Simulation summary

La<sub>5</sub>Ag (space group P4/mmm, #123) (biaxially strained by +2% in the (110) plane) was studied in HSE12s (remark: without LO-TO splitting), where its highest zone-center phonon frequency equals 94 cm⁻¹. V<sub>2</sub>Ir<sub>3</sub> (space group Immm, #71) (at a pressure of 12 GPa) was studied in PET-OMAD-S (machine-learned potential) (remark: without LO-TO splitting), where its highest zone-center phonon frequency equals 272 cm⁻¹. When unstrained CsAuF6 (R-3) is measured, the highest zone-centre phonon is 640 cm⁻¹ (powder, infrared absorption). CsAuF<sub>6</sub> (cesium hexafluoroaurate) (space group R-3m, #166) (biaxially strained by -0.5% in the (0001) plane) was studied in PBE0-1/3+SOC (remark: without LO-TO splitting), where its highest zone-center phonon frequency equals 657 cm⁻¹. Within PBEsol, Cu3Au-type Pt<sub>3</sub>Sn (biaxially strained by -2% in the (001) plane) (remark: without LO-TO splitting) is found to have a highest zone-center phonon frequency of 188 cm⁻¹. Within r2SCAN+rVV10, SnSe (tin selenide) (space group Fmm2, #42) (remark: without LO-TO splitting) is found to have a highest zone-center phonon frequency of 168 cm⁻¹. NiB (nickel monoboride) (space group Cmcm, #63) (shear strain of +4.5% between the [010] and [100] directions) was studied in PBEsol (remark: without LO-TO splitting), where its highest zone-center phonon frequency equals 788 cm⁻¹. Within PBEsol, Mo<sub>2</sub>W<sub>5</sub> (space group R-3m, #166) (keeping the Ta<sub>2</sub>W<sub>5</sub> lattice) (remark: without LO-TO splitting) is found to have a highest zone-center phonon frequency of 221 cm⁻¹. Within HSE06, Mg<sub>3</sub>Se<sub>2</sub>Te (space group Imm2, #44) (remark: without LO-TO splitting) is found to have a highest zone-center phonon frequency of 293 cm⁻¹. Within MACE-MPA-0+D3(BJ) (machine-learned potential), CdZn<sub>3</sub>S<sub>2</sub>Se<sub>2</sub> (space group R3m, #160) (remark: without LO-TO splitting) is found to have a highest zone-center phonon frequency of 320 cm⁻¹. full-Heusler Co<sub>2</sub>FeAl (biaxially strained by -1% in the (001) plane) was studied in PBEsol (remark: without LO-TO splitting), where its highest zone-center phonon frequency equals 367 cm⁻¹. Within optB88-vdW, SrGe<sub>2</sub>Se<sub>3</sub> (space group P-3m1, #164) (remark: without LO-TO splitting) is found to have a highest zone-center phonon frequency of 183 cm⁻¹. MgPb<sub>2</sub>S<sub>3</sub> (space group P3m1, #156) was studied in CAM-B3LYP (remark: without LO-TO splitting), where its highest zone-center phonon frequency equals 379 cm⁻¹. HgBe3S3Se (space group R3m) (-2% uniaxial strain along [11-20]) was studied in PBEsol (remark: without LO-TO splitting), where its highest zone-center phonon frequency equals 641 cm⁻¹. Within PBEsol, BaScAuTe<sub>3</sub> (space group Cmcm, #63) (remark: without LO-TO splitting) is found to have a highest zone-center phonon frequency of 205 cm⁻¹. Within r2SCAN, Zr<sub>2</sub>IrNi<sub>3</sub> (space group R-3m, #166) (remark: without LO-TO splitting) is found to have a highest zone-center phonon frequency of 325 cm⁻¹. Within HSE06, ZrTiPd (space group P4/nmm, #129) (biaxially strained by +0.8% in the (001) plane) (remark: without LO-TO splitting) is found to have a highest zone-center phonon frequency of 296 cm⁻¹.